SrPbBi4O8 [Amm2] by PW91 (remark: doubtful: it includes the strain energy of another functional's geometry) -> formation energy -1.4 eV per atom
trigonal AlInPAs [#156], +1% (0001) biaxial strain by DFT-LDA -> theoretical band gap 1.2 eV
YHg [Fm-3m] by WC -> volume 28 Å³ per atom [observed: YHg (Pm-3m): volume 24.92 Å³/atom (diffraction)]
tetragonal Zn5S2Se2Te [#119] by hybrid DFT (HSE06) -> theoretical band gap 2.0 eV
tetragonal Ta5Ge3 [#140] by AM05 -> theoretical band gap 0.0 eV [observed: band gap 0 eV (α, metallic, no gap)]
CaPbSn2O6 [P4/mmm] by DFT (PBEsol) -> mean electron effective mass 0.24 electron masses
cubic AlRuCo2 [#225] by PET-OMat-S (machine-learned potential) -> formation energy -0.1 eV per atom
orthorhombic Ta7ZrSi8 [#47] by PET-MAD-S 1.6 (machine-learned potential) -> formation energy -0.2 eV per atom
trigonal InAlLaN3 [#156] by DFT (PBEsol) (remark: doubtful) -> static dielectric constant 78
tetragonal Al2NiCo [#123], strained +1.5% in shear between [100] and [001] by PW91 -> density of states within about 0.2 eV of the Fermi level 0.459 states/eV per atom, mean Fermi velocity 4.896 10⁵ m/s, spin polarisation near the Fermi level 20.17 %, largest spin moment on one atom 0.528 μB
trigonal VNbTaN3 [#156], +3% [0001] uniaxial strain by PET-OMat-S (machine-learned potential) -> energy relative to the unstrained cell 18.09 meV/atom, uniaxial stress, positive in tension 18.42 GPa
wolframite-type nickel tungstate, uniaxial [100] strain of +2.4%, laterally clamped by BLYP -> largest spin moment on one atom 1.565 μB [observed: unstrained NiWO4 (P2/c): ordered moment 2.25 μB (single crystal, for Ni, single-crystal neutron diffraction)]
Li5AuCl6 [C2/m] by DFT (PBE) (remark: doubtful: it includes the strain energy of another functional's geometry) -> formation energy -1.5 eV per atom
monoclinic Ti2Ag5F13 [#12] by DFT (PBEsol) (remark: doubtful) -> mean electron effective mass 0.92 electron masses
tetragonal GaSbP2 [#115], in the unit cell of GaAlP2 by PET-OMat-S (machine-learned potential) -> lowest optical phonon at the zone centre (negative if imaginary) -93.90 cm⁻¹
aluminum, under biaxial strain of +2% in the (001) plane, other dimensions fixed by DFT (PBE) (remark: doubtful) -> energy relative to the unstrained cell 8.149 meV/atom
Li2GaAlO4 [C2/m] by DFT (PBEsol) -> mean electron effective mass 0.47 electron masses
orthorhombic Sn8NiCo [#21] by SevenNet-l3i5 (machine-learned potential) -> volume 23 Å³ per atom
cubic cadmium selenide [#216] by DFT (PBE) -> volume 29 Å³ per atom [observed: CdSe (P63mc): volume 28.05 Å³/atom (diffraction)]
orthorhombic AlGaMn2 [#47], collinear AFM, moments changing sign from one (010) plane to the next by DFT (PBE) -> density of states within about 0.4 eV of the Fermi level 0.590 states/eV per atom, largest spin moment on one atom 2.381 μB, energy relative to the ferromagnetic start 17.63 meV per Mn atom
tetragonal GeSc2Se2Te2 [#119], +1.6% (001) biaxial strain by SevenNet-l3i5 (machine-learned potential) -> energy relative to the unstrained cell 4.959 meV/atom, mean in-plane stress, positive in tension 1.780 GPa
orthorhombic Ga3PSb2 [#44], -3.6% (010) biaxial strain by DFT (r2SCAN) -> volume 24 Å³ per atom
Mn3PO7 [R3m] by DFT (PBEsol) -> density of states within about 0.4 eV of the Fermi level 0.328 states/eV per atom, spin polarisation near the Fermi level 93.25 %, largest spin moment on one atom 3.116 μB
trigonal PtCo10Fe3 [#156] by DFT (PBEsol) -> density 10.24 g/cm³, mean distance to the nearest neighbour 2.447 Å, lattice constant a 2.509 Å, lattice constant c 28.34 Å, mean distance from the Pt site to its 12 nearest neighbours 2.586 Å
hexagonal iron(II) selenide [#194], 3 GPa by WC -> net magnetic moment 1.2 μB per atom
trigonal ZnCdO2 [#156], -1.2% (0001) biaxial strain by PET-OMAD-S (machine-learned potential) -> lowest optical phonon at the zone centre (negative if imaginary) 62.68 cm⁻¹
CdMnTe2 [P3m1] by PET-OMat-S (machine-learned potential) (remark: not the ground state) -> formation energy -0.3 eV per atom
orthorhombic Fe3Mo3ZrGe6 [#35] by DFT (PBE) (remark: not the ground state) -> lattice constant a 5.205 Å, lattice constant b 9.209 Å, lattice constant c 8.412 Å, density 8.091 g/cm³, mean distance to the nearest neighbour 2.607 Å
NaCuClI [P4/mmm] by PET-MAD-S 1.6 (machine-learned potential) -> bulk modulus 35 GPa
cubic Ga4N [#221] by DFT (r2SCAN) -> density of states within about 0.2 eV of the Fermi level 0.501 states/eV per atom
rhombohedral Zn2GeSnO6 [#146] by MACE-MPA-0+D3(BJ) (machine-learned potential) -> lowest optical phonon at the zone centre (negative if imaginary) 116.4 cm⁻¹
In4SeS3 [P3m1] by PBEsol+D3(BJ) -> hole mass (harmonic mean over directions) 0.191 m_e